Calculated properties

crystal	space group	method	directionally averaged Drude plasma energy [eV]	measured
Cs2AuCl6	Cmmm	r2SCAN, from the Fermi surface	2.09	-
1T-TaS₂	P3̄m1, No. 164	r2SCAN, from the Fermi surface	4.89	TaS2 (P63/mmc): plasma energy = 2.98 eV (roughly, in the basal plane, from the integrated optical conductivity, on a single crystal)
Pt₆HgIn₅	P6̄2m, No. 189	r2SCAN+rVV10, from the Fermi surface	6.27	-
IrPt₄Al₂Si	Pbam, No. 55	r2SCAN, from the Fermi surface	3.30	-
Y₃Tc₂Ge₃	Cmcm, No. 63	PBEsol, from the Fermi surface	2.54	-
TiPdSi	Pnma	r2SCAN, from the Fermi surface	1.04	-
SrHg₃	P6₃/mmc, No. 194	r2SCAN+rVV10, from the Fermi surface	5.19	-
Ba₂Ga₂Se	R3̄m, No. 166	r2SCAN+rVV10, from the Fermi surface	1.98	-